Computed values

Mg2NBr [R-3m] was studied in PBEsol, where its static dielectric constant equals 16.2.

Within HSE06, YBiV2O8 [I-4m2] is found to have a volume of 13.8 Å^3/atom.

Within PBEsol, Ba2Zn [I4/mmm] is found to have an electron-phonon resistivity at 300 K of 45.7 μΩ cm.

Within HSE03, ScTiRh [No. 189] is found to have a theoretical band gap of 0.00 eV.

Within PET-OMat-S (machine-learned potential), ScNbCo4 [No. 216] is found to have a formation enthalpy of -0.23 eV atom⁻¹.

Within r²SCAN, YTiGe [No. 129] (cell parameters taken from YZrGe) is found to have a theoretical band gap of 0.00 eV.

Al5AsSb4 [No. 160] (+1% strain applied along the [1-100] axis) was studied in DD-r²SCANH+SOC, where its theoretical minimum direct band gap equals 1.045 eV.

Within r²SCAN+rVV10, Be3Zn3Se5Te [P3m1] is found to have an effective mass of electrons of 0.19 mₑ.

zirconium mononitride [No. 189] (cell parameters taken from ZrO) was studied in PBEsol, where its DOS near EF (about ±0.2 eV) equals 0.590 states/eV per atom, its direction-averaged ωp equals 3.369 eV, its basal-plane Drude plasma energy ħω_p equals 2.757 eV, its c-axis Drude plasma frequency equals 4.341 eV, its direction-averaged ρλ equals 13.36 10⁻¹⁶ Ω m² and its product of resistivity and electron mean free path in the ab plane equals 18.75 10⁻¹⁶ Ω m². Experiment gives ZrN (Fm-3m) a plasma energy of 7.66 eV (film, 295 K, Drude-Lorentz fit to published optical spectra), a plasma energy of 8.07 eV (film, 295 K, Drude-Lorentz fit to published optical spectra) and a plasma energy of 8.07 eV (at room temperature, by spectroscopic ellipsometry, on an epitaxial film).

SiGeS4 [No. 88] was studied in LDA (remark: without LO-TO splitting), where its highest optical phonon frequency at Γ equals 599 1/cm.

KAgC2 [No. 123] was studied in PET-MAD-S 1.6+D3(BJ) (machine-learned potential), where its volume equals 23.2 Å^3/atom.

Within PET-OMAD-S (machine-learned potential), dicopper tin trisulfide [No. 44] (under 3 GPa pressure) is found to have a volume of 18.8 Å^3/atom. When Cu2SnS3 (Cc) at ambient pressure is measured, the volume is 20.11 Å³/atom (diffraction).

ZrAg2Au [No. 139] was studied in MACE-MPA-0 (machine-learned potential) (remark: without LO-TO splitting), where its highest optical phonon frequency at Γ equals 165 1/cm.

Within LDA, InGa2AlSb4 [No. 82] (remark: doubtful: it includes the strain energy of another functional's geometry) is found to have a formation enthalpy of -0.11 eV atom⁻¹.

TiTaWRu3 [P3m1] was studied in PBEsol, where its c-axis resistivity–mean free path product equals 8.327 10⁻¹⁶ Ω m².

Within r²SCAN-L, hcp iron ((11-20) plane strained biaxially by +1.5%) is found to have a volume of 10.2 Å^3/atom. Measurements on unstrained Fe (Im-3m) find a volume of 11.77 Å³/atom (300 K, diffraction).